DFT results

WC gives elemental silicon-III (+3.6% [001] uniaxial strain) a cell volume per atom of 18.5 Å3/atom. Measurements on unstrained Si (Ia-3) find a volume of 18.26 Å³/atom (diffraction).
MACE-MPA-0 (machine-learned potential) gives V3TaO8 (R-3) (remark: doubtful: it relaxed to a cell whose proportions differ from the given one's by over 8%) a cell volume per atom of 10.0 Å3/atom.
rVV10 predicts that elemental phosphorus (P) (P2/m) has a cell volume per atom of 20.9 Å3/atom. As measured, P (Cmce) has a volume of 19.03 Å³/atom (293 K, diffraction).
PBEsol gives MnCd6Te7 (R3m) a cell volume per atom of 33.8 Å3/atom.
optPBE-vdW predicts that mercury(II) telluride (HgTe) (P63/mmc) (pressure: 2 GPa) has a cell volume per atom of 34.7 Å3/atom. As measured, HgTe (F-43m) at ambient pressure has a volume of 34.01 Å³/atom (diffraction).
GAM predicts that HgCu2Sr2O2Se2 (I4/mmm) has a cell volume per atom of 20.6 Å3/atom.
PET-OMat-S (machine-learned potential) predicts that Ni2MgTe3 (P6322) has a cell volume per atom of 21.1 Å3/atom.
PET-OMat-S+D3(BJ) (machine-learned potential) gives Zn5CdS6 (R3) (+3% [11-20] uniaxial strain) a cell volume per atom of 20.6 Å3/atom.
PBEsol predicts that ordered IrRhZnAl0.75Ga0.25 (P-42m) has a cell volume per atom of 13.3 Å3/atom.
PET-OMat-S (machine-learned potential) predicts that Nd2FeCrO6 (P4/mmm) has a cell volume per atom of 11.8 Å3/atom.
rev-vdW-DF2 gives FeTeCl7 (P1) a cell volume per atom of 27.7 Å3/atom. As measured, it has a volume of 29.35 Å³/atom (diffraction).
HSE06 predicts that GaNi6Mg (P4/mmm) has a cell volume per atom of 11.6 Å3/atom.